DFT results

BaCa2N6Si2Sr2 (C2/c) by r2SCAN+U ΔSCF, scaled to measurement → est. first 4f-to-5d transition energy of Ce(III) in absorption 1.60 eV
BaH6KLiSr (F-43m) by r2SCAN+U ΔSCF, scaled to measurement (remark: in a strongly distorted host) → est. first 4f-to-5d transition energy of Ce(III) in absorption 2.11 eV
monticellite (CaMgO4Si) by PBEsol ΔSCF, scaled to measurement → est. first 4f-to-5d transition energy of Ce(III) in absorption 3.43 eV
Gd2Mg2NO11Si3Y (I-4) by r2SCAN+U ΔSCF, scaled to measurement → est. first 4f-to-5d transition energy of Ce(III) in absorption 1.79 eV
GdLuO4Rb2 (P2/m) by PBEsol ΔSCF, scaled to measurement → est. first 4f-to-5d transition energy of Ce(III) in absorption 2.30 eV
La2O4SiTe (Pbcm) by r2SCAN+U ΔSCF, scaled to measurement → est. first 4f-to-5d transition energy of Ce(III) in absorption 3.42 eV
Cs16F42H4La8ORb8 (P1), site: La1 by r2SCAN+U ΔSCF, scaled to measurement → est. first 4f-to-5d transition energy of Ce(III) in absorption 1.92 eV
CaN2Sn (P63/mmc) by r2SCAN+U ΔSCF, scaled to measurement → est. first 4f-to-5d transition energy of Ce(III) in absorption 1.99 eV